Calculated properties

Al2AsP [No. 160] was studied in PET-OMat-S (machine-learned potential), where its elastic constant C44 equals 37.82 GPa. TiTaW2 [No. 123] was studied in EAM (force field), where its elastic constant C44 equals 121.2 GPa, its Poisson's ratio (Hill average) equals 0.300, its longitudinal speed of sound in a polycrystal equals 4.877 km/s, its transverse speed of sound in a polycrystal equals 2.606 km/s and its elastic Debye temperature equals 339.2 K. Experimentally, GeO2 (amorphous) has a Poisson's ratio of 0.21, a transverse speed of sound of 2.21 km/s (290 K) and a Debye temperature of 309 K (low-temperature limit). Experimentally, GeO2 (rutile, P42/mnm) has a longitudinal speed of sound of 8.56 km/s (293 K, Hill average of single-crystal elastic constants, ultrasonic pulse). Within DFT-PBE, alpha-cristobalite GeO2 [No. 92] is found to have an elastic constant C44 of 42.00 GPa, a Poisson's ratio (Hill average) of 0.068, a longitudinal speed of sound in a polycrystal of 3.754 km/s, a transverse speed of sound in a polycrystal of 2.556 km/s and an elastic Debye temperature of 330.5 K. Within DFT-PBE, InGaAlSb3 [P3m1] (remark: doubtful) is found to have an elastic constant C44 of 21.70 GPa, a Poisson's ratio (Hill average) of 0.290, a Vickers hardness (empirical estimate) of 3.159 GPa, a longitudinal speed of sound in a polycrystal of 3.778 km/s, a transverse speed of sound in a polycrystal of 2.055 km/s and an elastic Debye temperature of 214.5 K. Within EAM (force field), Ag2Co3 [R-3m] is found to have an elastic constant C44 of 44.36 GPa, a Poisson's ratio (Hill average) of 0.348, a longitudinal speed of sound in a polycrystal of 4.707 km/s, a transverse speed of sound in a polycrystal of 2.271 km/s and an elastic Debye temperature of 317.6 K. PbGeSi4N8 [No. 216] was studied in GFN1-xTB (tight binding), where its elastic constant C44 equals 151.7 GPa, its Poisson's ratio (Hill average) equals 0.212, its longitudinal speed of sound in a polycrystal equals 7.881 km/s, its transverse speed of sound in a polycrystal equals 4.764 km/s and its elastic Debye temperature equals 724.5 K. Within DFT-PBE, CuBiO3 [No. 167] is found to have an elastic constant C44 of 51.87 GPa, a Poisson's ratio (Hill average) of 0.308, a longitudinal speed of sound in a polycrystal of 4.451 km/s, a transverse speed of sound in a polycrystal of 2.344 km/s and an elastic Debye temperature of 322.9 K. Cs2Cd3N2Se [No. 191] was studied in DFT-PBE (remark: doubtful), where its elastic constant C44 equals 2.28 GPa, its Poisson's ratio (Hill average) equals 0.402, its longitudinal speed of sound in a polycrystal equals 2.605 km/s, its transverse speed of sound in a polycrystal equals 1.055 km/s and its elastic Debye temperature equals 106.2 K. PtCoCu2 [No. 160] was studied in SevenNet-l3i5 (machine-learned potential), where its elastic constant C44 equals 46.70 GPa, its Poisson's ratio (Hill average) equals 0.339, its longitudinal speed of sound in a polycrystal equals 4.601 km/s, its transverse speed of sound in a polycrystal equals 2.269 km/s and its elastic Debye temperature equals 324.8 K. Within PET-OMat-S (machine-learned potential), HfSi2C3 [No. 119] is found to have an elastic constant C44 of 16.77 GPa and a Poisson's ratio (Hill average) of 0.372. Within EAM (force field), Fe3CoNi2 [No. 156] is found to have an elastic constant C44 of 38.49 GPa, a Poisson's ratio (Hill average) of 0.359, a longitudinal speed of sound in a polycrystal of 4.814 km/s, a transverse speed of sound in a polycrystal of 2.260 km/s and an elastic Debye temperature of 337.4 K. Bi2RuFeO6 [No. 146] was studied in MACE-MPA-0 (machine-learned potential), where its elastic constant C44 equals 45.49 GPa. In experiments on Pt (Fm-3m), the C44 is 76.5 GPa (fcc), the Poisson's ratio is 0.39 (298 K, annealed), the longitudinal speed of sound is 3.96 km/s (298 K), the transverse speed of sound is 1.76 km/s and the Debye temperature is 240 K (low-temperature value). Within AM05, Pt [No. 225] is found to have an elastic constant C44 of 82.90 GPa, a Poisson's ratio (Hill average) of 0.389, a longitudinal speed of sound in a polycrystal of 4.223 km/s, a transverse speed of sound in a polycrystal of 1.799 km/s and an elastic Debye temperature of 246.1 K. Within PET-OMat-S (machine-learned potential), SnSi9 [No. 82] is found to have an elastic constant C44 of 64.94 GPa, a Poisson's ratio (Hill average) of 0.226, a Vickers hardness (empirical estimate) of 8.093 GPa, a longitudinal speed of sound in a polycrystal of 7.282 km/s, a transverse speed of sound in a polycrystal of 4.335 km/s and an elastic Debye temperature of 512.8 K. Within rev-vdW-DF2, Pb3ZnSSe3 [No. 160] is found to have an elastic constant C44 of -3.96 GPa. Sc6AlB2Sb [No. 123] was studied in PET-OMAD-S (machine-learned potential), where its elastic constant C44 equals 58.27 GPa. Within DFT-PBEsol, simple cubic Sn is found to have an elastic constant C44 of 4.11 GPa. Au3Cu3Sn5In [P3m1] was studied in MACE-MPA-0 (machine-learned potential), where its elastic constant C44 equals 22.08 GPa, its Poisson's ratio (Hill average) equals 0.383, its longitudinal speed of sound in a polycrystal equals 3.116 km/s, its transverse speed of sound in a polycrystal equals 1.355 km/s and its elastic Debye temperature equals 163.6 K. Within PBE+D3, NaLaBiI [No. 123] (remark: doubtful) is found to have an elastic constant C44 of 11.74 GPa, a Poisson's ratio (Hill average) of 0.289, a longitudinal speed of sound in a polycrystal of 3.141 km/s, a transverse speed of sound in a polycrystal of 1.711 km/s and an elastic Debye temperature of 174.1 K. Within SevenNet-0 (machine-learned potential), HfSiC2 [P63mc] is found to have an elastic constant C44 of 45.30 GPa, a Poisson's ratio (Hill average) of 0.341, a longitudinal speed of sound in a polycrystal of 6.181 km/s, a transverse speed of sound in a polycrystal of 3.038 km/s and an elastic Debye temperature of 431.8 K. Within MACE-MPA-0 (machine-learned potential), Sr2HfTaO6 [No. 123] is found to have an elastic constant C44 of 60.07 GPa, a Poisson's ratio (Hill average) of 0.294, a longitudinal speed of sound in a polycrystal of 5.941 km/s, a transverse speed of sound in a polycrystal of 3.211 km/s and an elastic Debye temperature of 445.0 K. In the lab, SnO2 (P42/mnm) shows a C44 of 103.1 GPa (cassiterite (rutile structure), 298 K) and a Poisson's ratio of 0.29 (single crystal, Voigt-Reuss-Hill average of ultrasonic elastic constants). rutile SnO2 was studied in DFT (LDA), where its elastic constant C44 equals 93.75 GPa and its Poisson's ratio (Hill average) equals 0.307. MnPdNi6 [No. 123] was studied in PET-OMat-S (machine-learned potential), where its elastic constant C44 equals 114.9 GPa. CrTiCN [No. 160] was studied in PET-OMat-S (machine-learned potential) (remark: not the ground state), where its elastic constant C44 equals 81.43 GPa, its Poisson's ratio (Hill average) equals 0.293, its longitudinal speed of sound in a polycrystal equals 7.965 km/s, its transverse speed of sound in a polycrystal equals 4.312 km/s and its elastic Debye temperature equals 678.8 K.